## bismuth(III) selenide (C2/m)
G0W0 with spin-orbit coupling results
calculated band gap: 0.92 eV
expt.: Bi2Se3 (trigonal layered, R-3m): band gap = 0.2 eV (optical measurement)

## K2Na7Sb3 (I4/mmm), (110) face
r2SCAN results
surface energy per unit area: 0.44 J/m²